r²SCAN+rVV10 run on SnGe3O4 (space group P1, No. 1), +1.5% (001) biaxial strain (remark: without LO-TO splitting) finished: highest optical phonon frequency at Γ = 590 cm^-1
DFT (r2SCAN) run on PbCdF6 (space group R-3, No. 148), using the CdRhF6 cell parameters (remark: without LO-TO splitting) finished: highest optical phonon frequency at Γ = 557 cm^-1
PET-OMAD-S (machine-learned potential) run on BaAs (space group P-6m2, No. 187) (remark: without LO-TO splitting) finished: highest optical phonon frequency at Γ = 172 cm^-1
DFT (PBEsol) run on double perovskite TaAlSr2O6 (space group Fm-3m, No. 225), P = 2 GPa (remark: without LO-TO splitting) finished: highest optical phonon frequency at Γ = 871 cm^-1
DFT (PBEsol) run on TiCuZnAl (space group F-43m) (remark: without LO-TO splitting) finished: highest optical phonon frequency at Γ = 270 cm^-1
DFT (PBEsol) run on Sn2GaAg (space group P4/mmm, No. 123) (remark: without LO-TO splitting) finished: highest optical phonon frequency at Γ = 122 cm^-1
DFT (r2SCAN) run on K2HOCl (space group P21/m, No. 11), +2% uniaxial strain parallel to [001] (remark: without LO-TO splitting) finished: highest optical phonon frequency at Γ = 3774 cm^-1
DFT (PBEsol) run on ZnAgPd2 (space group Fm-3m, No. 225), P = 16 GPa (remark: without LO-TO splitting) finished: highest optical phonon frequency at Γ = 242 cm^-1
PET-OMAD-S (machine-learned potential) run on YMg5 (space group Cmmm, No. 65), under +3.6% shear between [001] and [100] (remark: without LO-TO splitting) finished: highest optical phonon frequency at Γ = 235 cm^-1
MACE-MPA-0 (machine-learned potential) run on PtLaN (space group P42/mmc, No. 131) (remark: without LO-TO splitting) finished: highest optical phonon frequency at Γ = 675 cm^-1
WC run on D022 NbAl3 (space group I4/mmm) (remark: without LO-TO splitting) finished: highest optical phonon frequency at Γ = 364 cm^-1
DFT (PBEsol) run on ZnFeLu2O6 (space group R-3, No. 148) (remark: without LO-TO splitting) finished: highest optical phonon frequency at Γ = 677 cm^-1
PET-MAD-S 1.6 (machine-learned potential) run on AlBiPAs (space group P-4m2, No. 115) (remark: without LO-TO splitting) finished: highest optical phonon frequency at Γ = 370 cm^-1
PET-OMat-S (machine-learned potential) run on BaPdInSn (space group R3m) (remark: without LO-TO splitting) finished: highest optical phonon frequency at Γ = 145 cm^-1
hybrid DFT (HSE06) run on HgPtW (space group P4/nmm, No. 129) (remark: without LO-TO splitting) finished: highest optical phonon frequency at Γ = 222 cm^-1
hybrid DFT (HSE06) run on MgCdCaSi2 (space group I-4m2, No. 119) (remark: without LO-TO splitting) finished: highest optical phonon frequency at Γ = 437 cm^-1
DFT (r2SCAN) run on In7N3Sb4 (space group R3, No. 146) (remark: without LO-TO splitting) finished: highest optical phonon frequency at Γ = 475 cm^-1
DFT (PBEsol) run on NbCsOBrCl3 (space group P1, No. 1) (remark: without LO-TO splitting) finished: highest optical phonon frequency at Γ = 729 cm^-1
EAM (force field) run on Cu2Ni3Co (space group P2/m, No. 10) (remark: without LO-TO splitting) finished: highest optical phonon frequency at Γ = 308 cm^-1
DFT (r2SCAN) run on RhFe2V (space group I4/mmm, No. 139) (remark: doubtful; without LO-TO splitting) finished: highest optical phonon frequency at Γ = 293 cm^-1
DFT (PBEsol) run on TiW2C2Si (space group Amm2, No. 38) (remark: without LO-TO splitting) finished: highest optical phonon frequency at Γ = 645 cm^-1
DFT (r2SCAN) run on In3LiAs2Te2 (space group P-4m2, No. 115) (remark: without LO-TO splitting) finished: highest optical phonon frequency at Γ = 331 cm^-1
DFT (PBEsol) run on CaPdAg4 (space group F-43m), +1% biaxial strain in the (111) plane (remark: without LO-TO splitting) finished: highest optical phonon frequency at Γ = 264 cm^-1
DFT (PBEsol) run on Ni2NbSi3 (space group P-4m2, No. 115) (remark: without LO-TO splitting) finished: highest optical phonon frequency at Γ = 370 cm^-1
HISS run on InWV2 (space group P4/mmm, No. 123), using the Ti2WIn cell parameters (remark: doubtful; without LO-TO splitting) finished: highest optical phonon frequency at Γ = 296 cm^-1
hybrid DFT (HSE06) run on Mg5CaAs4 (space group P-3m1, No. 164), -3% (10-10) biaxial strain (remark: without LO-TO splitting) finished: highest optical phonon frequency at Γ = 303 cm^-1
DFT (r2SCAN) run on SnSi2Ge3 (space group Cm, No. 8), +2% (001) biaxial strain (remark: without LO-TO splitting) finished: highest optical phonon frequency at Γ = 440 cm^-1
hybrid DFT (HSE06) run on Pt2SeS (space group Fmmm, No. 69), -2.25% axial strain along [100] at fixed cross-section (remark: without LO-TO splitting) finished: highest optical phonon frequency at Γ = 419 cm^-1
DFT (PBEsol) run on AlTiSi (space group P3212, No. 153) (remark: without LO-TO splitting) finished: highest optical phonon frequency at Γ = 384 cm^-1
DFT (r2SCAN) run on Hg4CdSe5 (space group I-4m2, No. 119) (remark: without LO-TO splitting) finished: highest optical phonon frequency at Γ = 178 cm^-1
HISS run on chalcopyrite AlCuS2, +3% (110) biaxial strain, out-of-plane dimension fixed (remark: without LO-TO splitting) finished: highest optical phonon frequency at Γ = 423 cm^-1; vs measured: unstrained AlCuS2 (I-42d): highest zone-centre phonon 446 cm⁻¹ (single crystal, 300 K, Raman scattering)
DFT (r2SCAN) run on Mg2Cd3S3Se2 (space group R3m), -3% biaxial strain in the (0001) plane (remark: without LO-TO splitting) finished: highest optical phonon frequency at Γ = 376 cm^-1